Simulation summary

rSCAN gives TiCo [Pm3̄m, cubic] (remark: not the ground state; doubtful: it includes the strain energy of another functional's geometry) a formation energy of -0.41 eV/atom. In the lab, TiCo (Pm-3m) shows a formation enthalpy of -82.6 kJ/mol (298 K, direct synthesis calorimetry).
DFT (LDA) predicts that NaMgP [P6₃mc, hexagonal] (+0.75% (0001) biaxial strain) has a lattice constant a of 4.276 Å, a lattice constant c of 9.005 Å, a density of 1.823 g/cm³, a mean distance to the nearest neighbour of 2.619 Å, a shortest distance from Mg to its first shell of neighbours of 2.497 Å and a longest distance from Mg to its first shell of neighbours of 2.497 Å.
DFT-PBE gives ZnO (+3% (112̄0) biaxial strain) a volume of 12.8 Å³/atom. Experiment gives unstrained ZnO (P63mc) a volume of 11.90 Å³/atom (293 K, diffraction).
DFT (LDA) gives 1T'-TaTe₂ a density of states within about 0.2 eV of the Fermi level of 0.371 states/eV per atom.
DFT-PBE gives Cd5Pb3Te8 [Cm] a density of 6.114 g/cm³, a mean distance to the nearest neighbour of 2.901 Å, a lattice constant a of 32.38 Å, a lattice constant b of 4.706 Å, a lattice constant c of 7.881 Å and a β of the conventional cell of 94.20 °.
DFT-PBE predicts that NaW₇ [P4̄m2, tetragonal] (-1.5% (110) biaxial strain) has a calculated band gap of 0.00 eV.
DFT-PBEsol gives thortveitite (Sc₂Si₂O₇) [C2/m, monoclinic] (-3% (001) biaxial strain, out-of-plane dimension fixed) an energy relative to the unstrained cell of 26.50 meV/atom and a mean in-plane stress, positive in tension of -12.49 GPa.
revPBE predicts that YScInN3 [P-3m1] (P-3m1 order with 33% unlike pairs) (remark: doubtful: it includes the strain energy of another functional's geometry) has a formation energy of -0.91 eV/atom.